| Crystal | Symmetry | System | Functional | Remark | Result | measured |
|---|---|---|---|---|---|---|
| Zr2CSe | P63/mmc | on the lattice of Zr2CS | TPSS | - | electronic DOS in a window of about ±0.2 eV centered on the Fermi energy 0.182 states/eV per atom | - |
| ordered In0.25Ga0.75P0.75Sb0.25 | Pmm2, orthorhombic | -2.4% uniaxial strain along [100] | DFT-PBE | - | unit-cell parameter a 3.964 Å; unit-cell edge length b 8.262 Å; unit-cell parameter c 5.822 Å; mass density 4.691 g/cm^3; mean NN distance 2.454 Å; shortest P–X distance (X in the first shell) 2.392 Å | - |
| NbCrN2 | P3m1, trigonal | - | DFT-PBE | doubtful | maximum local spin moment 1.695 μ_B | - |
| Cu3Co | Pmm2, orthorhombic | - | DFT-PBEsol | - | ΔEf 0.14 eV/atom | - |
| hexagonal Pt2Si | - | -1.5% biaxial strain in the (0001) plane | MACE-MPA-0 (machine-learned potential) | - | cell volume per atom 14.8 A^3/atom | unstrained Pt2Si (I4/mmm): volume = 15.49 Å³/atom (diffraction) |
| TiSi3O8 | P2/m, monoclinic | - | DFT-PBEsol | - | computed VBM–CBM gap 1.16 eV | - |
| In2GaAlSb4 | Pm | - | PET-OMat-S (machine-learned potential) | - | GH 22.02 GPa; aggregate Young's modulus Y (VRH) 56.02 GPa; Voigt-Reuss-Hill Poisson ratio ν_VRH 0.272; Vickers hardness (empirical model) 3.325 GPa; longitudinal sound speed in the polycrystalline material 3.719 km/s; vt (polycrystal) 2.082 km/s | - |
| SnTiMoTe6 | Cm, monoclinic | +1% biaxial strain in the (001) plane, other dimensions held | DFT (LDA) | - | electronic DOS in a window of about ±0.2 eV centered on the Fermi energy 0.526 states/eV per atom | - |
| W4MoN5 | Cm | at 4 GPa | DFT-r2SCAN | - | electronic DOS in a window of about ±0.2 eV centered on the Fermi energy 0.504 states/eV per atom | - |
| GdScS3 | Pnma, orthorhombic | - | PBE+U | - | cell volume per atom 21.8 A^3/atom | volume = 21.24 Å³/atom (diffraction) |
| Pt3NiSi4 | Pm, monoclinic | - | WC | - | electronic DOS in a window of about ±0.2 eV centered on the Fermi energy 0.268 states/eV per atom | - |
| CaPbSn2O6 | P4/mmm, tetragonal | - | DFT-PBEsol | doubtful | hole effective mass (harmonic mean over directions) 1.186 m_e | - |
| GaAlBAs3 | P3m1, trigonal | - | PET-MAD-S 1.6 (machine-learned potential) | - | frequency of the lowest Γ-point optical mode (negative values denote imaginary frequencies) 47.32 cm⁻¹ | - |
| TiScO3 | R3c, rhombohedral | - | DFT (LDA) | - | ΔEf -3.60 eV/atom | - |
| SbTe4 | P4/mcc, tetragonal | - | PET-OMat-S (machine-learned potential) | - | cell volume per atom 34.1 A^3/atom | - |
| InGa5As6 | P3m1, trigonal | - | PET-OMAD-S (machine-learned potential) | - | ΔEf -0.27 eV/atom | - |
| ordered Ta0.5Nb0.5B | R-3m, rhombohedral | on the lattice of TaNbC2 | DFT-PBE | - | mean NN distance 2.240 Å; B-site bond length averaged over the 6 nearest neighbours 2.241 Å | - |
| V2NbTa2C5 | Cm | - | PET-MAD-S 1.6 (machine-learned potential) | - | bulk modulus B0 218 GPa | - |
| ordered NbS1.75Se0.25 | Cm, monoclinic | - | DFT-PBE | doubtful | electronic DOS in a window of about ±0.4 eV centered on the Fermi energy 0.671 states/eV per atom | - |
| MoNbN2 | P4/mmm | on the lattice of HfNbN2 | RPBE | - | net magnetic moment μ 0.00 μB/atom | - |
| RuCo2Si6 | I4/mmm, tetragonal | - | PET-OMat-S (machine-learned potential) | - | bulk modulus B0 158 GPa | - |
| Ni6TaGeSi | P-6 | - | DFT-PBEsol | - | computed VBM–CBM gap 0.00 eV | - |
| ZrNbCSi | R3m, rhombohedral | - | optB88-vdW | - | ΔEf -0.58 eV/atom | - |
| ordered Cd0.25Zn0.75S0.5Se0.5 | P3m1, trigonal | - | PBEsol+D3(BJ) | - | computed VBM–CBM gap 0.73 eV | - |
| GeZrN2 | P-6m2, hexagonal | - | DFT-PBEsol | doubtful | electronic DOS in a window of about ±0.2 eV centered on the Fermi energy 0.277 states/eV per atom; mean carrier speed at the Fermi energy 2.576 10⁵ m/s | - |
| TiHf2TaO8 | P2, monoclinic | - | RPBE | doubtful: the average over energy may be far from the value at the Fermi level itself, and can even change the other way | electronic DOS in a window of about ±0.4 eV centered on the Fermi energy 0.294 states/eV per atom; spin polarization near EF 79.43 % | - |
| AgBr | F-43m, cubic | - | DFT-HSE06 | - | computed VBM–CBM gap 2.43 eV | AgBr (rock-salt, Fm-3m): band gap = 2.7 eV |
| NaAg2FeO3 | P4_2/mnm, tetragonal | - | PBE+U | - | net magnetic moment μ 0.00 μB/atom | - |
| MnCo | P-6m2, hexagonal | +3% uniaxial strain along [0001] | PET-MAD-S 1.6 (machine-learned potential) | - | cell volume per atom 10.4 A^3/atom | - |
| YSc2Ga3N6 | P3m1, trigonal | - | DFT-PBE | doubtful: it includes the strain energy of another functional's geometry | ΔEf -1.03 eV/atom | - |
| ordered MoS0.5Se1.5 | Pmn2_1, orthorhombic | -1.6% biaxial strain in the (001) plane | r²SCAN+rVV10 | - | computed minimum direct energy gap 1.283 eV | - |
| ordered GeS0.2Se0.4Te0.4 | Imm2, orthorhombic | - | revPBE | doubtful | hole effective mass (harmonic mean over directions) 0.133 m_e | - |